{"compound": "Al₂CuIrSc₄", "space_group": "R3̄m, rhombohedral", "system": "-0.5% biaxial strain in the (0001) plane", "method": "GGA-PBE", "density of electronic states g(E) within roughly 0.2 eV on either side of the Fermi level [states/eV per atom]": 0.599, "energy relative to the unstrained structure [meV atom⁻¹]": 0.668, "half-trace of the in-plane stress tensor (compression negative) [GPa]": -1.102}
{"compound": "SnPbTe₂", "space_group": "P4/mmm, tetragonal", "system": "+2.4% uniaxial strain along [001]", "method": "GGA-PBEsol", "energy relative to the unstrained structure [meV atom⁻¹]": 6.753, "uniaxial stress (tension positive) [GPa]": 2.665}
{"compound": "CuAu-ordered GaInP2", "space_group": "P-4m2", "system": "+1.6% biaxial strain in the (001) plane", "measured": "unstrained Ga0.5In0.5P (alloy, F-43m): band gap 1.9 eV (298 K, direct, random alloy (disordered Ga/In))", "method": "HSE06@PBE", "theoretical min. direct gap [eV]": 1.666}
{"compound": "β-CuCl", "system": "-1% uniaxial strain along [1-100]", "measured": "unstrained CuCl (F-43m): highest zone-centre phonon 173 cm⁻¹ (single crystal, 80 K, Raman)", "method": "GFN1-xTB (tight binding)", "remark": "without LO-TO splitting", "ω_max(Γ) [1/cm]": 256}
{"compound": "Mo₂WNbS₈", "space_group": "Pmm2, orthorhombic", "method": "GFN1-xTB (tight binding)", "K_0 [GPa]": 55}
{"compound": "BaPbZr2O6", "space_group": "Cmmm", "method": "MACE-MPA-0 (machine-learned potential)", "cell volume per atom [Å³/atom]": 15.1}
{"compound": "BiScO₂Te", "space_group": "I4mm, tetragonal", "system": "-1% biaxial strain in the (110) plane", "method": "GGA-PBEsol", "energy relative to the unstrained structure [meV atom⁻¹]": 2.193, "half-trace of the in-plane stress tensor (compression negative) [GPa]": -1.817}
{"compound": "TiSnSi2O8", "space_group": "Immm", "method": "mBJ", "hole conductivity effective mass (directional harmonic mean) [m0]": 1.880}
{"compound": "V₂In₂O₃S₃", "space_group": "C2, monoclinic", "system": "spins ferromagnetic", "method": "DFT-LDA", "density of electronic states g(E) within roughly 0.4 eV on either side of the Fermi level [states/eV per atom]": 0.430, "spin polarization near the Fermi level [%]": 74.58, "largest local magnetic moment (spin contribution) [μB]": 1.987}
{"compound": "Ir₄GaLiO₈", "space_group": "F4̄3m, cubic", "method": "MACE-MPA-0 (machine-learned potential)", "cell volume per atom [Å³/atom]": 11.3}
{"compound": "VMo₂WS₈", "space_group": "P3m1, trigonal", "method": "r²SCAN", "density of electronic states g(E) within roughly 0.4 eV on either side of the Fermi level [states/eV per atom]": 0.098, "spin polarization near the Fermi level [%]": -38.84, "largest local magnetic moment (spin contribution) [μB]": 0.911}
{"compound": "Ni3AgCu2Sn2", "space_group": "Cmmm", "system": "-0.8% biaxial strain in the (100) plane", "method": "r²SCAN", "remark": "doubtful", "density of electronic states g(E) within roughly 0.4 eV on either side of the Fermi level [states/eV per atom]": 0.485}
{"compound": "Pb4Te3Se", "space_group": "Pm-3m", "system": "+1% uniaxial strain along [110]", "method": "GGA-PBEsol", "energy relative to the unstrained structure [meV atom⁻¹]": 0.386, "uniaxial stress (tension positive) [GPa]": 0.443}
{"compound": "zincblende SnC", "space_group": "F4̄3m, cubic", "method": "B3PW91", "remark": "doubtful: the pseudopotential, basis or grid may have caused an error", "theoretical min. direct gap [eV]": 2.810}
{"compound": "WMgSr₂O₆", "space_group": "I4/m, tetragonal", "system": "-0.8% uniaxial strain along [001]", "measured": "unstrained WMgSr2O6 (I4/m): optical gap 3.6 eV (onset of absorption, approximate)", "method": "r²SCAN", "theoretical energy band gap [eV]": 3.32}
{"compound": "Al₅Rh", "space_group": "R3̄c, rhombohedral", "method": "GGA-PBEsol", "density of electronic states g(E) within roughly 0.4 eV on either side of the Fermi level [states/eV per atom]": 0.438}